Hf2Zr3CN4 in Cm was studied in DFT-LDA, where its DOS within ~0.4 eV of E_F equals 0.298 states/eV per atom.

Neutral Si_{Ni} in nickel monosilicide in Pmmn, orthorhombic (32-atom cell) was studied in optB88-vdW, where its DOS within ~0.4 eV of E_F equals 0.362 states/eV per atom.

La substituting for Sr in Li2Sr in Fd-3m (1 in 16) was studied in GGA-PBEsol, where its DOS within ~0.4 eV of E_F equals 0.833 states/eV per atom.

ZrTi2TaVN5 in Imm2, orthorhombic was studied in PW91, where its DOS within ~0.4 eV of E_F equals 0.514 states/eV per atom, its spin polarization near the Fermi level equals 10.68 % and its maximum local spin moment equals 0.978 μB.

Within GGA-PBE, hcp zinc metal in P6_3/mmc, hexagonal is found to have a DOS within ~0.4 eV of E_F of 0.212 states/eV per atom.

Within GGA-PBEsol, neutral B_{Al} in FeAl2B6 in C2/m, monoclinic (27-atom cell) is found to have a DOS within ~0.4 eV of E_F of 0.271 states/eV per atom, a spin polarization near the Fermi level of -19.26 % and a maximum local spin moment of 1.798 μB.

Cr3Fe in Fm-3m was studied in GGA-PBE (remark: not the ground state), where its DOS within ~0.4 eV of E_F equals 1.287 states/eV per atom, its spin polarization near the Fermi level equals 40.77 % and its maximum local spin moment equals 1.577 μB.

Within RPBE, Si2CGe in P3m1, trigonal is found to have a DOS within ~0.4 eV of E_F of 0.146 states/eV per atom.

HfTaC2 in P4/mmm, tetragonal was studied in rev-vdW-DF2, where its DOS within ~0.4 eV of E_F equals 0.239 states/eV per atom.

C_{N} in rock-salt titanium(III) nitride (1 in 16) was studied in PW91, where its DOS within ~0.4 eV of E_F equals 0.410 states/eV per atom.

TiMo2RuN2 in Imm2 was studied in WC, where its DOS within ~0.4 eV of E_F equals 0.571 states/eV per atom.

MnB2 in P6/mmm was studied in GGA-PBE, where its DOS within ~0.4 eV of E_F equals 0.253 states/eV per atom and its maximum local spin moment equals 2.234 μB. In experiments on it, the ordered moment is 2.6 μB (powder, for Mn, neutron diffraction).

Within PBEsol+SOC, Sn_{As} (next to 6 Sc) in ThSc3As4 in Pm-3m, cubic (12.5% Sn) is found to have a DOS within ~0.4 eV of E_F of 0.316 states/eV per atom.

Within GGA-PBE, HfWMo2SeTe7 in Pm, monoclinic is found to have a DOS within ~0.4 eV of E_F of 0.351 states/eV per atom.

Within r²SCAN, B substituting for C in Zr2CSn MAX phase in P63/mmc (1 in 8) is found to have a DOS within ~0.4 eV of E_F of 0.335 states/eV per atom.

Within TPSS, HfZrTi4N6 in C2/m is found to have a DOS within ~0.4 eV of E_F of 0.378 states/eV per atom.

disilicon carbide in Imm2, orthorhombic was studied in AM05, where its DOS within ~0.4 eV of E_F equals 0.138 states/eV per atom.

Within GGA-PBEsol, a neutral C vacancy (site 1 of 3) in HfTa4C5 in R-3m (40-atom cell) is found to have a DOS within ~0.4 eV of E_F of 0.307 states/eV per atom.

Neutral La_{i} in La5Sb3 in P6_3/mcm, hexagonal (32-atom cell) was studied in rev-vdW-DF2, where its DOS within ~0.4 eV of E_F equals 1.055 states/eV per atom.

Mo5B6 in Cmmm, orthorhombic was studied in r2SCAN+SOC, where its DOS within ~0.4 eV of E_F equals 0.378 states/eV per atom.

Si_{As} in InGaNAs in Pmm2, orthorhombic (under -2% of biaxial strain in the (100) plane (on the ordered crystal's own axes), 25% Si) was studied in GGA-PBE, where its DOS within ~0.4 eV of E_F equals 0.180 states/eV per atom.

Within r2SCAN+D3(BJ), BiSb3Te6 in Cm, monoclinic (remark: doubtful: the average over energy may be far from the value at the Fermi level itself, and can even change the other way) is found to have a DOS within ~0.4 eV of E_F of 0.058 states/eV per atom.

A neutral Mo vacancy (site 1 of 2) in TiMoN2 in P3m1 (32-atom cell) was studied in r²SCAN, where its DOS within ~0.4 eV of E_F equals 0.434 states/eV per atom.

Bi substituting for Mo (site 1 of 2) in WMo2ReS8 in Pmm2 (1 in 4) was studied in DFT-LDA, where its DOS within ~0.4 eV of E_F equals 0.138 states/eV per atom.